At the hybrid DFT (HSE06) level, BeWN2 (R3m) shows a theoretical electronic band gap of 1.9 eV.

At the PET-MAD, harmonic, on a structure that the potential relaxed and DFT didn't level, Bi1 O6 Ti2 (#162) shows a minimum optical mode frequency at Γ from a machine-learning force field (MLFF, imaginary modes negative) of 75 1/cm, a highest zone-centre mode wavenumber from an ML force field neglecting LO/TO splitting of 735 1/cm, a lowest phonon frequency at cell-doubling wavevectors from a machine-learning potential (negative if imaginary) of 55 1/cm, a most negative phonon frequency (MLIP, 0 if no imaginary modes) of 0 1/cm, a phonon ω$_{max}$ (MLIP) of 764 1/cm and a ⟨ω$_{ph}$⟩ (ML potential) of 358 1/cm.

At the DFT (PBEsol) level, Co4 La1 Ru1 (#65) shows a formation energy per atom of 0.1 eV atom⁻¹.

According to r2SCAN+rVV10, Be1 Mg1 S3 Zn1 (#29) has a formation energy per atom of -1.3 eV atom⁻¹.

According to the learned potential PET-OMATPES, at its own relaxed structure and not DFT's, N6 Ta1 Ti2 V1 (#115) has a MLIP-relaxed volume of 10.70 A^3/atom and an energy relative to competing phases from a machine-learning potential at its own optimized geometries of 124 meV atom⁻¹.

At the the RPA on formation and cohesion (on r2SCAN's orbitals) level, Li3ScP2 (P-3m1) shows a RPA formation energy of -1.06 eV atom⁻¹ and an atomisation energy per atom within the random phase approximation (RPA) of 3.54 eV atom⁻¹.

At the DFT (r2SCAN) level, Pd3 S1 (#63) shows a formation energy per atom of -0.3 eV atom⁻¹.

According to r2SCAN+rVV10, Br7 Mo1 Tc1 (#2) has a formation energy per atom of -0.7 eV atom⁻¹.

According to r2SCAN+U, SrLuCuFeO5 (P4mm) has a maximum local magnetic moment of 3.72 Bohr magnetons, a saturation magnetisation μ_0M_s of 0.00 T and a lowest energy among non-FM spin configurations, referenced to FM of -127 meV per magnetic atom.

According to r2SCAN+U, F3 H1 Mg4 Mn1 O17 P4 V3 (#1) has a magnetic moment per atom of 0.0 μ_B/atom.

At the r2SCAN+U level, Fe3 La1 O9 Sr2 (#165) shows a maximum local magnetic moment of 3.72 Bohr magnetons, a saturation magnetisation μ_0M_s of 0.00 T and a lowest energy among non-FM spin configurations, referenced to FM of -15 meV per magnetic atom. In experiments on it, the ordered moment is 2.53 μB (for Fe, 5 K, neutron powder diffraction).

At the DFT (r2SCAN) level, Ru1 Ta1 (#10) shows a shear modulus G of 99 GPa and a modulus of elasticity of 264 GPa. Measurements on Ru1 Ta1 (L1_0, P4/mmm) find a Young's modulus of 250 GPa.